Q: What does SevenNet-0 (machine-learned potential) give for VPt5 in Cmmm?
A: The lowest ω_opt(Γ) (< 0 if imaginary) is 58.17 cm^-1.

Task: estimate the DFT-PBEsol result for K3F2Br in Immm (remark: doubtful).
Answer: mh* (harmonic average over directions) 1.418 mₑ

Task: estimate the DFT (r2SCAN) result for CaZnAl in Imma.
Answer: enthalpy of formation -0.33 eV atom⁻¹

Q: What does DD-r²SCANH give for trigonal Sr2MgTe3 in P-3m1?
A: The calculated direct band gap is 3.481 eV.

Q: What does rVV10 give for monoclinic Zr4P2Se3S in Pm (uniaxial [100] strain of -2.25%) (remark: doubtful)?
A: The density of states N(E) averaged over approximately EF ± 0.2 eV is 0.362 states/eV per atom.

Task: estimate the AM05 result for cubic TiCrNiAl in F-43m (uniaxial [001] strain of +2.4%).
Answer: volume 12.8 Å³/atom

Q: What does MACE-MPA-0 (machine-learned potential) give for orthorhombic LaLuSe3 in Pnma?
A: The shear modulus (VRH average) is 25.14 GPa, the VRH-averaged elastic modulus E is 65.44 GPa, the VRH Poisson's ratio is 0.302, the longitudinal wave speed cL in a polycrystal is 3.652 km s⁻¹, the polycrystalline transverse sound velocity is 1.946 km s⁻¹ and the θD from the mean sound velocity is 214.3 K.

Q: What does HSE06@PBE give for wurtzite CdSe in P63mc (at 4 GPa)?
A: The calculated energy band gap is 1.56 eV.
As measured, CdSe (P63mc) at ambient pressure has a band gap of 1.7 eV (300 K).

Q: What does DFT (r2SCAN) give for AgCuCdSnSe4 in I-4?
A: The enthalpy of formation is -0.42 eV atom⁻¹.

Task: estimate the DFT (r2SCAN) result for tetragonal TiV5W2 in I4/mmm.
Answer: volume 14.3 Å³/atom

Task: estimate the DFT-PBEsol result for RbI2 in I4/mmm (remark: without LO-TO splitting).
Answer: highest phonon wavenumber at q = 0 (without LO–TO splitting) 161 cm^-1

Q: What does DFT (r2SCAN) give for rhombohedral Cd2Au3Si in R-3m?
A: The enthalpy of formation is -0.01 eV atom⁻¹.

Task: estimate the DFT-PBEsol result for rhombohedral GaAlNP in R3m ((0001) in-plane biaxial strain of -1%).
Answer: lowest ω_opt(Γ) (< 0 if imaginary) 115.4 cm^-1

Task: estimate the RS-DDH result for rhombohedral Pb3SnO6 in R-3 (uniaxial [11-20] strain of +2%).
Answer: calculated direct band gap 2.485 eV

Task: estimate the DFT (r2SCAN) result for rhombohedral ordered Hg0.75Mg0.25Se in R3m.
Answer: D_calc 6.809 g/cc, ⟨dNN⟩ 2.640 angstrom, a-axis length 4.339 angstrom, cell length c 42.26 angstrom and average of the 4 shortest interatomic distances from the Mg site 2.600 angstrom

Q: What does hybrid DFT (HSE06) give for monoclinic In2AlGaN3Sb in Cm (remark: doubtful)?
A: The density of states N(E) averaged over approximately EF ± 0.2 eV is 0.161 states/eV per atom.

Q: What does DFT-PBEsol give for orthorhombic LaCeIr2Ga6 in Amm2 (remark: without LO-TO splitting)?
A: The highest phonon wavenumber at q = 0 (without LO–TO splitting) is 258 cm^-1.

Task: estimate the DFT (r2SCAN) result for monoclinic TaB3 in C2/m.
Answer: bulk resistivity at room temperature 17.5 μΩ-cm

Q: What does DFT-PBEsol give for monoclinic BaSrLu2Se6 in Cm?
A: The enthalpy of formation is -1.65 eV atom⁻¹.

Q: What does WC give for trigonal YHfNbO6 in P-31c?
A: The calculated energy band gap is 3.65 eV.

Task: estimate the hybrid DFT (HSE06) result for monoclinic Na2CdSiSeTe3 in Cm.
Answer: calculated direct band gap 1.480 eV

Q: What does PBE0+SOC give for orthorhombic RbNa2AgSO in Pmn21?
A: The calculated energy band gap is 3.46 eV.

Task: estimate the DFT-PBEsol result for monoclinic BaSnHgO2Cl2 in Cm.
Answer: D_calc 5.946 g/cc, ⟨dNN⟩ 2.426 angstrom, a-axis length 11.66 angstrom, b-axis lattice constant 3.990 angstrom, cell angle beta (conventional cell) 122.7 ° and average of the 3 shortest interatomic distances from the Ba site 2.669 angstrom

Task: estimate the DFT (r2SCAN) result for tetragonal MgCd2HgS4 in I-42m ((001) in-plane biaxial strain of +1%) (remark: without LO-TO splitting).
Answer: highest phonon wavenumber at q = 0 (without LO–TO splitting) 338 cm^-1

Task: estimate the PET-MAD-S 1.6 (machine-learned potential) result for tetragonal Mo2Al in I4/mmm.
Answer: elastic tensor component C44 84.24 GPa, VRH Poisson's ratio 0.277, longitudinal wave speed cL in a polycrystal 6.142 km s⁻¹, polycrystalline transverse sound velocity 3.412 km s⁻¹ and θD from the mean sound velocity 454.3 K

Task: estimate the hybrid DFT (HSE06) result for D03 Fe3Si (-3.6% axial strain along [110] at fixed cross-section) (remark: doubtful).
Answer: lowest ω_opt(Γ) (< 0 if imaginary) 189.4 cm^-1

Task: estimate the hybrid DFT (HSE06) result for orthorhombic Fe5Ga in Cmmm ((001) in-plane biaxial strain of -1.6%).
Answer: magnetization M 2.36 μB/atom

Task: estimate the CAM-B3LYP result for HgZn5S5Se in P3m1.
Answer: calculated energy band gap 4.56 eV

Q: What does hybrid DFT (HSE06) give for ZrNbAs in I4/mmm (on the lattice of ZrNbSb)?
A: The calculated energy band gap is 0.00 eV.

Q: What does DFT (LDA) give for hexagonal NbPtSi in P63mc?
A: The volume is 15.0 Å³/atom.
When NbPtSi (Pnma) is measured, the volume is 15.00 Å³/atom (diffraction).

Q: What does TPSS give for cubic HfCuNiAl in F-43m (lattice fixed to that of HfPdNiAl)?
A: The calculated energy band gap is 0.00 eV.

Q: What does HSE12s give for rhombohedral MnWF6 in R-3?
A: The volume is 15.8 Å³/atom.